Computed values

Within GGA-PBE, Ca3SnO (space group Pm-3m) (on the lattice of Sr3SnO) is found to have a Voigt–Reuss–Hill shear modulus of 26.23 GPa, a VRH Young's modulus of 55.36 GPa, an elastic stiffness coefficient c11 of 44.90 GPa, an elastic stiffness coefficient c12 of 8.67 GPa, an elastic stiffness coefficient c44 of 33.61 GPa and a Poisson's ratio ν_H in the Hill approximation of 0.055.
Within PET-MAD-S 1.6 (machine-learned potential), Bi1 Br6 Li1 (space group R-3, #148) is found to have a Voigt–Reuss–Hill shear modulus of 3.56 GPa, a VRH Young's modulus of 9.88 GPa, an elastic stiffness coefficient c11 of 21.22 GPa, an elastic stiffness coefficient c12 of 8.47 GPa, an elastic stiffness coefficient c13 of 11.34 GPa and an elastic stiffness coefficient c33 of 27.95 GPa.
Within PET-MAD-S 1.6 (machine-learned potential), wurtzite ZnO (space group P6_3mc, #186) is found to have a Voigt–Reuss–Hill shear modulus of 41.10 GPa, a VRH Young's modulus of 112.9 GPa, an elastic stiffness coefficient c11 of 206.8 GPa, an elastic stiffness coefficient c12 of 129.0 GPa, an elastic stiffness coefficient c13 of 111.1 GPa and an elastic stiffness coefficient c33 of 219.4 GPa. In experiments on it, the shear modulus is 45.6 GPa (polycrystal, 298 K), the Young's modulus is 125 GPa (ceramic, approximate, extrapolated to zero porosity, ultrasonic velocity), the C11 is 206 GPa (wurtzite, 298 K), the C12 is 121.1 GPa (single crystal), the C13 is 105.1 GPa (single crystal) and the C33 is 211 GPa.
Within GGA-PBEsol, ε-CoSi is found to have a Voigt–Reuss–Hill shear modulus of 127.8 GPa, a VRH Young's modulus of 325.9 GPa, an elastic stiffness coefficient c11 of 405.5 GPa, an elastic stiffness coefficient c12 of 158.9 GPa, an elastic stiffness coefficient c44 of 131.0 GPa and a Poisson's ratio ν_H in the Hill approximation of 0.275. As measured, it has a C11 of 354.3 GPa (single crystal, 6.5 K, sound velocities), a C12 of 131.3 GPa (single crystal, 300 K) and a C44 of 118.5 GPa (single crystal, 6.5 K, sound velocities).
Ga2 In1 P3 (space group P6_3mc, #186) was studied in SevenNet-l3i5 (machine-learned potential), where its Voigt–Reuss–Hill shear modulus equals 34.54 GPa, its VRH Young's modulus equals 87.59 GPa, its elastic stiffness coefficient c11 equals 108.2 GPa, its elastic stiffness coefficient c12 equals 37.59 GPa, its elastic stiffness coefficient c13 equals 35.54 GPa and its elastic stiffness coefficient c33 equals 134.9 GPa.
In2GaAl2P5 (space group Cm) was studied in MACE-MPA-0 (machine-learned potential), where its Voigt–Reuss–Hill shear modulus equals 38.21 GPa, its VRH Young's modulus equals 99.33 GPa, its Poisson's ratio ν_H in the Hill approximation equals 0.300, its Vickers hardness (empirical model) equals 5.769 GPa, its longitudinal wave speed c_L in a polycrystal equals 6.035 km s⁻¹ and its shear sound speed (polycrystalline) equals 3.226 km s⁻¹.
ScZrMnCo (space group P4mm) was studied in PET-OMat-S (machine-learned potential), where its Voigt–Reuss–Hill shear modulus equals 48.33 GPa, its VRH Young's modulus equals 124.6 GPa, its elastic stiffness coefficient c11 equals 173.3 GPa, its elastic stiffness coefficient c12 equals 79.75 GPa, its elastic stiffness coefficient c13 equals 58.72 GPa and its elastic stiffness coefficient c33 equals 152.2 GPa.
Within r²SCAN, ordered InP0.75Sb0.25 (space group R3m, #160) (remark: doubtful) is found to have a Voigt–Reuss–Hill shear modulus of 11.99 GPa, a VRH Young's modulus of 33.69 GPa, an elastic stiffness coefficient c11 of 81.59 GPa, an elastic stiffness coefficient c12 of 61.66 GPa, an elastic stiffness coefficient c13 of 33.42 GPa and an elastic stiffness coefficient c33 of 111.5 GPa.
pyrite-type SnO2 (space group Pa-3) was studied in GGA-PBEsol, where its Voigt–Reuss–Hill shear modulus equals 105.3 GPa, its VRH Young's modulus equals 271.0 GPa, its energy relative to the rutile phase equals 80.57 meV/atom, its Poisson's ratio ν_H in the Hill approximation equals 0.286, its longitudinal wave speed c_L in a polycrystal equals 6.865 km s⁻¹ and its shear sound speed (polycrystalline) equals 3.755 km s⁻¹. Experiment gives SnO2 (P42/mnm) a Young's modulus of 263 GPa (298 K) and a Poisson's ratio of 0.291 (polycrystal, 293 K). Experiment gives SnO2 (rutile, P42/mnm) a shear modulus of 101.8 GPa, a longitudinal speed of sound of 7.062 km/s (298 K, Hill average from single-crystal constants, ultrasonic pulse) and a transverse speed of sound of 3.84 km/s.
Co2 Ni2 Pd1 Pt3 (space group P4mm, #99) was studied in MACE-MPA-0 (machine-learned potential), where its Voigt–Reuss–Hill shear modulus equals 90.55 GPa, its VRH Young's modulus equals 237.9 GPa, its elastic stiffness coefficient c11 equals 362.1 GPa, its elastic stiffness coefficient c12 equals 114.7 GPa, its elastic stiffness coefficient c13 equals 175.8 GPa and its elastic stiffness coefficient c33 equals 265.5 GPa.
Within MEAM (force field), Co1 Fe4 Ni3 (space group I4/mmm, #139) is found to have a Voigt–Reuss–Hill shear modulus of 67.01 GPa, a VRH Young's modulus of 180.1 GPa, an elastic stiffness coefficient c11 of 336.5 GPa, an elastic stiffness coefficient c12 of 89.85 GPa, an elastic stiffness coefficient c13 of 145.3 GPa and an elastic stiffness coefficient c33 of 292.0 GPa.
Cu3Rh (space group R-3m) was studied in MACE-MPA-0 (machine-learned potential), where its Voigt–Reuss–Hill shear modulus equals 62.62 GPa, its VRH Young's modulus equals 165.1 GPa, its elastic stiffness coefficient c11 equals 258.4 GPa, its elastic stiffness coefficient c12 equals 114.5 GPa, its elastic stiffness coefficient c13 equals 89.29 GPa and its elastic stiffness coefficient c33 equals 261.8 GPa.